Simulation summary

ZnAl2SeTe3 [P1], neutral Zn vacancy, 35-atom cell / HSE / calculated largest energy gap near the Fermi level: 1.687 eV / net spin magnetisation per cell: 2 μB / largest local spin magnetic moment μ_spin: 0.399 μB
LiZn2AlO4 [I-42m], Pb substitutional on Al, 1 in 5 / SCAN+rVV10 / calculated largest energy gap near the Fermi level: 1.319 eV / calculated energy of the lowest unoccupied state relative to the highest occupied state: 0.149 eV
Ge2Si [P-3m1] / HSE / calculated largest energy gap near the Fermi level: 1.036 eV / calculated energy of the lowest unoccupied state relative to the highest occupied state: 1.036 eV
MnPd2O6 [P-31m] / TASK / calculated largest energy gap near the Fermi level: 1.304 eV / calculated energy of the lowest unoccupied state relative to the highest occupied state: 1.304 eV
ordered Ba0.5Ca0.5AgAs [P-3m1] / r²SCANh / calculated largest energy gap near the Fermi level: 0.724 eV / calculated energy of the lowest unoccupied state relative to the highest occupied state: 0.724 eV
MgCd3Hg2Te6 [P1], In substitutional on Hg (site 1 of 2), 1 in 4 / HSE / calculated largest energy gap near the Fermi level: 0.770 eV / calculated energy of the lowest unoccupied state relative to the highest occupied state: 0.000 eV
antifluorite Mg2Ge [Fm-3m], Te substitutional on Ge, 1 in 16 / HSE / calculated largest energy gap near the Fermi level: 0.356 eV [observed: undoped Mg2Ge (Fm-3m): band gap 0.54 eV (polycrystal)]
kesterite Cu2ZnGeS4 / DSH / calculated largest energy gap near the Fermi level: 2.394 eV / calculated energy of the lowest unoccupied state relative to the highest occupied state: 2.394 eV [observed: band gap 1.85 eV (kesterite, direct)]
Ga4Al2P3As3 [P-4m2] / HSE / calculated largest energy gap near the Fermi level: 1.899 eV / calculated energy of the lowest unoccupied state relative to the highest occupied state: 1.899 eV
Mg3BN3 [P63/mmc], As substitutional on B, 1 in 8 / HSE / calculated largest energy gap near the Fermi level: 1.969 eV / calculated energy of the lowest unoccupied state relative to the highest occupied state: 1.969 eV
ordered Cd0.75Zn0.25Te [P-4m2], In substitutional on Cd (site 1 of 2), 1 in 12 / SOGGA / calculated largest energy gap near the Fermi level: 0.476 eV / calculated energy of the lowest unoccupied state relative to the highest occupied state: 0.000 eV
FrCoBr3 [P63/mmc], neutral Co vacancy defect, 30-atom cell / HSE (remark: doubtful) / calculated largest energy gap near the Fermi level: 0.615 eV
PdSiS2Se [C2/m], P substitutional on Se, 1 in 6 / HSE / calculated largest energy gap near the Fermi level: 1.410 eV / calculated energy of the lowest unoccupied state relative to the highest occupied state: 1.410 eV / net spin magnetisation per cell: 1 μB / largest local spin magnetic moment μ_spin: 0.344 μB
scheelite-type ScVO4, Li substitutional on vanadium, 1 in 10 / GGA-PBEsol (remark: doubtful) / calculated largest energy gap near the Fermi level: 1.651 eV [observed: undoped ScVO4 (I41/amd): optical gap 3.49 eV (77 K, lowest band of the luminescence excitation spectrum)]
ferroelectric RbH2PO4 [Fdd2], neutral Rb vacancy, 32-atom cell / HSE / calculated largest energy gap near the Fermi level: 6.121 eV / calculated energy of the lowest unoccupied state relative to the highest occupied state: 0.178 eV / net spin magnetisation per cell: 1 μB / largest local spin magnetic moment μ_spin: 0.245 μB
Ba2CN2Br2 [C2/m], Se substitutional on Br, 1 in 8 / PBEsol+D3 / calculated largest energy gap near the Fermi level: 3.728 eV / calculated energy of the lowest unoccupied state relative to the highest occupied state: 0.000 eV
Ba2CdSe3 [Pnma], Bi substitutional on Cd, 1 in 8 / r²SCAN / calculated largest energy gap near the Fermi level: 1.646 eV / calculated energy of the lowest unoccupied state relative to the highest occupied state: 0.000 eV
RbKS [Pnma], Ca substitutional on Rb, 1 in 8 / HISS / calculated largest energy gap near the Fermi level: 2.670 eV / calculated energy of the lowest unoccupied state relative to the highest occupied state: 0.341 eV / net spin magnetisation per cell: 1 μB / largest local spin magnetic moment μ_spin: 0.110 μB
CaGe2O5 [P-1], As substitutional on Ge (site 3 of 3), 1 in 8 / mBEEF / calculated largest energy gap near the Fermi level: 1.721 eV / calculated energy of the lowest unoccupied state relative to the highest occupied state: 0.371 eV
MgHgSi2As4 [I-4], Te substituting for As, 1 in 20 / MS-PBEl / calculated largest energy gap near the Fermi level: 0.988 eV / calculated energy of the lowest unoccupied state relative to the highest occupied state: 0.000 eV
Cs4HClBr2 [P2/m] / SG4 / calculated largest energy gap near the Fermi level: 3.289 eV / calculated energy of the lowest unoccupied state relative to the highest occupied state: 3.289 eV
SnSe [I4/m], Al substitutional on Sn, 1 in 12 / HSE / calculated largest energy gap near the Fermi level: 1.330 eV / calculated energy of the lowest unoccupied state relative to the highest occupied state: 0.000 eV [observed: undoped SnSe (orthorhombic (GeS-type, Pnma)): band gap 0.99 eV (single crystal, 20 K, x-polarised optical absorption)]
GaB4P4Sb [I-4] / HSE / calculated largest energy gap near the Fermi level: 1.701 eV / calculated energy of the lowest unoccupied state relative to the highest occupied state: 1.701 eV
ordered HfSnS3.5Se0.5 [Pm] / r²SCANh / calculated largest energy gap near the Fermi level: 0.894 eV / calculated energy of the lowest unoccupied state relative to the highest occupied state: 0.894 eV